Calculated properties

We ran DFT-r2SCAN on NiTi2S4 (nickel titanium sulfide) [P2/m, no. 10] and found that its maximum on-site magnetic moment is 0.96 Bohr magnetons, its magnetic polarization J is 0.03 T and its magnitude of the spin polarization at the Fermi level is 49 %.
When a Sb_Te center in CdBeTe2 (cadmium beryllium telluride) [Pna2_1, no. 33] is calculated with the study of a defect (r²SCAN+rVV10, along one configuration coordinate), the room-temperature spectral width of the acceptor emission is 0.27 eV and the Huang–Rhys parameter S of the defect center is 8.2.
When Ni3P2 (nickel phosphide) [I4/mmm, no. 139] is calculated with DFT-r2SCAN, the mean atomic volume is 13.2 Å^3/atom.
We ran DFT-r2SCAN on Ti6C5 (titanium carbide) [P3_112, no. 151] and found that its total magnetic moment per atom is 0.00 μB per atom.
When As7Ba2Br [P2_1/m, no. 11] is calculated with DFT-r2SCAN, the r2SCAN electronic dielectric constant is 7.09.
We ran DFT-HSE06 on GeSnTe2 [Pm, no. 6] and found that its calculated direct band gap is 0.25 eV.
We ran DFT-HSE06 on CeThO4 (cerium thorium oxide) [I4_1/amd, no. 141] and found that its calculated direct band gap is 3.52 eV.
We ran r²SCAN+rVV10 on NbNi2Te2 (niobium nickel telluride) [Pnma, no. 62] and found that its heat of formation is -0.40 eV atom⁻¹.
When SrTi2O5 [Cmcm] is calculated with DFT-r2SCAN, the heat of formation is -3.28 eV atom⁻¹.
We ran DFT-HSE06 on TiSn2O4 (titanium tin oxide) [P4_2/mbc, no. 135] and found that its calculated energy gap is 2.05 eV. Experiment gives it an optical gap of 1.5 eV (roughly, the onset of the photovoltage, at an unstated temperature, by surface photovoltage spectroscopy, on a powder).
We ran DFT-r2SCAN on the (100) surface of CuSiP2 [I-42d] and found that its workfunction is 5.32 eV.
We ran DFT-r2SCAN on InAlP2 [Pna21] and found that its theoretical density is 3.69 g/cm^3, its decomposition energy (negative if stable) is 3 meV/atom and its cohesive energy of the solid is 3.76 eV atom⁻¹.
When LiTaO2 (lithium tantalum oxide) [P-6m2, no. 187] is calculated with DFT-r2SCAN, the mean atomic volume is 9.6 Å^3/atom.
We ran DFT-HSE06 on BeCu2SiTe4 [I-4, no. 82] and found that its calculated energy gap is 1.46 eV.
When wurtzite magnesium telluride is calculated with G0W0 from r²SCAN (with r²SCAN's spin-orbit coupling added), the calculated lowest direct G₀W₀ quasiparticle gap including SOC is 3.88 eV and the calculated difference between the direct and fundamental band gaps (G0W0+SOC) is 0.00 eV.
We ran DFT-r2SCAN on the (001) face of thorium diarsenide [P2_1/m, no. 11] (remark: on (001), N next to Th, H to As) and found that its r²SCAN co-adsorption energy of adjacent NH3 fragments is 0.21 eV.